First-principles data

| crystal | space group | case | method | remark | result | observed |
|---|---|---|---|---|---|---|
| rhombohedral ScHCl | No. 166 | two-dimensional (2D) nanosheet, 1 layer | N12 | - | density of states within about 0.2 eV of the Fermi energy 0.223 states/eV per atom | - |
| (100)-oriented tetragonal Ag7Al surface | No. 139 | 4.0 Å film | DFT-LDA | - | density of states within about 0.2 eV of the Fermi energy 0.334 states/eV per atom | - |
| SrAu2AgGe | - | (010) thin film, about 9 Å thick ({100} on the underlying tetragonal axes), with Si for the outermost Ge | DFT (PBEsol) | - | density of states within about 0.2 eV of the Fermi energy 0.421 states/eV per atom | - |
| La6In2Sb | - | (10-10) thin film, about 8 Å thick (on the ordered crystal's own axes), with Al for the outermost In | vdW-DF3-opt2 | - | density of states within about 0.2 eV of the Fermi energy 1.581 states/eV per atom | - |
| monoclinic MgZr2 | No. 12 | - | MGGAC | - | density of states within about 0.2 eV of the Fermi energy 0.417 states/eV per atom; average Fermi velocity 5.082 10⁵ m/s | - |
| tetragonal Ti2Cr | No. 139 | - | r2SCAN meta-GGA | - | density of states within about 0.2 eV of the Fermi energy 1.579 states/eV per atom; average Fermi velocity 2.547 10⁵ m/s | - |
| cubic CmAs | No. 225 | - | optB86b-vdW+SOC | - | density of states within about 0.2 eV of the Fermi energy 0.240 states/eV per atom; largest local spin magnetic moment μ_spin 6.418 Bohr magnetons; largest single-atom μ_orb (magnitude) 0.110 Bohr magnetons | - |
| W2C | - | (11-20) thin film, about 10 Å thick, with V for the outermost W | HSE06 hybrid DFT | - | density of states within about 0.2 eV of the Fermi energy 0.341 states/eV per atom; spin polarization ratio near the Fermi energy 1.86 %; largest local spin magnetic moment μ_spin 1.386 Bohr magnetons | - |
| (10-11)-oriented hexagonal CaMg6Zn6 surface | No. 191 | 8.4 Å film | GAM | doubtful | density of states within about 0.2 eV of the Fermi energy 0.398 states/eV per atom | - |
| Ta2WN3 | P-6m2 | (11-20) surface, 7.3 Å film | DFT (PBEsol) | - | density of states within about 0.2 eV of the Fermi energy 0.400 states/eV per atom | - |
| tetragonal ordered Ta0.5Nb0.5W0.5Mo0.5 | No. 99 | - | DFT (PBEsol) | - | density of states within about 0.2 eV of the Fermi energy 0.613 states/eV per atom; average Fermi velocity 7.173 10⁵ m/s; GH 86.89 GPa; VRH Young's modulus 233.4 GPa; elastic stiffness coefficient c11 409.4 GPa; elastic stiffness coefficient c12 170.0 GPa | Ta0.5Nb0.5W0.5Mo0.5 (alloy, Im-3m): Young's modulus = 220 GPa (296 K, static compression test) |
| rhombohedral TiF | No. 166 | two-dimensional (2D) nanosheet, 2 layers | HSE06+D3(BJ) | - | density of states within about 0.2 eV of the Fermi energy 0.261 states/eV per atom | - |
| marcasite-type NiAs2 | - | - | DFT (PBEsol) | - | density of states within about 0.2 eV of the Fermi energy 0.409 states/eV per atom | - |
| (100)-oriented tetragonal CaPd2Zn2 surface | No. 139 | 8.2 Å film | DFT (PBEsol) | - | density of states within about 0.2 eV of the Fermi energy 0.377 states/eV per atom | - |
| Fe4Co3 | I4/mmm | - | r2SCAN meta-GGA | - | density of states within about 0.2 eV of the Fermi energy 0.389 states/eV per atom; spin polarization ratio near the Fermi energy -32.90 %; largest local spin magnetic moment μ_spin 3.076 Bohr magnetons | - |
| tetragonal Zr2FePd | No. 123 | - | DFT (PBEsol) | - | density of states within about 0.2 eV of the Fermi energy 0.872 states/eV per atom; average Fermi velocity 4.162 10⁵ m/s; spin polarization ratio near the Fermi energy 9.87 %; largest local spin magnetic moment μ_spin 1.144 Bohr magnetons | - |
| (110)-oriented tetragonal RuCo2Al3 surface | No. 123 | 6.1 Å film | HSE12 | doubtful: the cells may be in different spin or electronic states, so their differences needn't come from the stated change | density of states within about 0.2 eV of the Fermi energy 0.254 states/eV per atom | - |
| (10-11)-oriented rhombohedral Mg4YCu2 surface | No. 166 | 12.2 Å film | HSE06 hybrid DFT | doubtful | density of states within about 0.2 eV of the Fermi energy 0.336 states/eV per atom | - |
| (11-20)-oriented hexagonal Mg2Pd3Sn3 surface | No. 193 | 7.9 Å film | BEEF-vdW | doubtful | density of states within about 0.2 eV of the Fermi energy 0.543 states/eV per atom | - |
| CaRh2GaSi | P4/nmm | (100) surface, 6.2 Å film | HSE06 hybrid DFT | - | density of states within about 0.2 eV of the Fermi energy 0.349 states/eV per atom | - |
| (100)-oriented orthorhombic Ti5Cu surface | No. 65 | 8.0 Å film | DFT (PBEsol) | - | density of states within about 0.2 eV of the Fermi energy 1.508 states/eV per atom | - |
| L12 Fe3Ge | - | - | r2SCAN meta-GGA | - | density of states within about 0.2 eV of the Fermi energy 0.396 states/eV per atom; average Fermi velocity 5.269 10⁵ m/s; spin polarization ratio near the Fermi energy 8.80 %; largest local spin magnetic moment μ_spin 2.728 Bohr magnetons | ordered moment = 2.2 μB (for Fe, by magnetisation measurements) |
| (010)-oriented rhombohedral ordered AlAs0.5Sb0.5 surface | No. 166 | 9.5 Å film | BEEF-vdW | doubtful | density of states within about 0.2 eV of the Fermi energy 0.387 states/eV per atom | - |
| (10-10)-oriented trigonal Sc2Zr3N4 surface | No. 164 | 8.3 Å film | HSE06 hybrid DFT | - | density of states within about 0.2 eV of the Fermi energy 0.318 states/eV per atom | - |